Calculated properties

- GeP4Rb4S12 (#15): r²SCAN+rVV10 formation energy -0.81 eV/atom
- hexagonal B2Re: r²SCAN+rVV10 formation energy -0.46 eV/atom
- BBi3O9Te (#173): PBEsol formation energy -1.51 eV/atom
- CeRh3 (#221): vdW-DF3-opt2 formation energy -0.62 eV/atom
- β-pyrochlore CsO6Os2: optB86b-vdW formation energy -1.39 eV/atom
- Bi2Ca (#63): r²SCANh formation energy -0.62 eV/atom
- F5Nb (#12): B3LYP (remark: it relaxed far from the starting structure) formation energy -3.37 eV/atom; vs observed: formation enthalpy -1814 kJ/mol (at 298 K, by fluorine combustion calorimetry)
- zinc-blende GaAs (F-43m): BEEF-vdW, with its ensemble's spread formation energy -0.35 eV/atom; vs observed: formation enthalpy -71 kJ/mol (298 K)
- phase II CsNO3: HSEsol formation energy -1.07 eV/atom; vs observed: formation enthalpy -494.2 kJ/mol (II, 298 K)
- LaPO4 (P21/c): PBEsol formation energy -3.12 eV/atom; vs observed: formation enthalpy -1912.5 kJ/mol (monoclinic, 298 K)
- Ruddlesden-Popper Ba3S7Zr2 (#136): HSE06+D3 formation energy -2.19 eV/atom
- CsHgSe3Y (#63): vdW-DF3-opt2 formation energy -1.27 eV/atom
- orthorhombic FeLaO3: r²SCAN formation energy -2.77 eV/atom; vs observed: formation enthalpy -1351 kJ/mol, or -2.801 eV/atom (compiled experimental thermochemistry)
- LiGaO2 (Pna21): PBE formation energy -2.01 eV/atom
- CoSn-type PbRh: SCAN formation energy -0.08 eV/atom; vs observed: formation enthalpy -33 kJ/mol (high-temperature direct synthesis calorimetry)
- Sc5Si3 (#193): HSE06 formation energy -0.83 eV/atom; vs observed: formation enthalpy -719.1 kJ/mol (solute-solvent drop calorimetry at 1473 K)
- Ca2MgO7Si2 (#113): SCAN formation energy -3.25 eV/atom; vs observed: formation enthalpy -926.2 kcal/mol (akermanite, 298 K)
- Cr5Ge3 (#140): PBE formation energy 0.02 eV/atom
- CsYTe3O8 (R-3): HSE06+D3 formation energy -1.76 eV/atom
- cubic NSc: vdW-DF2 formation energy -2.02 eV/atom; vs observed: formation enthalpy -284.5 kJ/mol, or -1.474 eV/atom (single crystal, 298 K)
- O6RbTe2Y (#62): revTPSS formation energy -1.90 eV/atom
- CuY (#221): vdW-DF-cx formation energy -0.26 eV/atom; vs observed: formation enthalpy -39 kJ/mol
- Pt2Al3 (P-3m1): BEEF-vdW, with its ensemble's spread formation energy -0.94 eV/atom; vs observed: formation enthalpy -475 kJ/mol (quoted from the de Boer and Pretorius compilations)
- 1T-Se2V (#164): BLYP (remark: it relaxed far from the starting structure) formation energy -0.68 eV/atom
- Ca2CuO3 (#71): RPBE formation energy -2.00 eV/atom
- TiBe12 (I4/mmm): PBE0 formation energy -0.15 eV/atom
- perovskite CaCl3Cs: LDA formation energy -2.51 eV/atom
- BH4Na (#137): r²SCAN+D3 formation energy -0.40 eV/atom; vs observed: BH4Na (Fm-3m): formation enthalpy -183 kJ/mol (298 K)
- InLa4S9Sb (#92): r²SCAN0 formation energy -2.00 eV/atom
- α-NiS (#194): BEEF-vdW formation energy -0.24 eV/atom; vs observed: formation enthalpy -92.8 kJ/mol, or -0.481 eV/atom (NiAs type, 298 K)
- CeClMoO4 (#7): r²SCAN+U formation energy -2.68 eV/atom
- RbCoF3 (Pm-3m): HSE06+D3 formation energy -2.73 eV/atom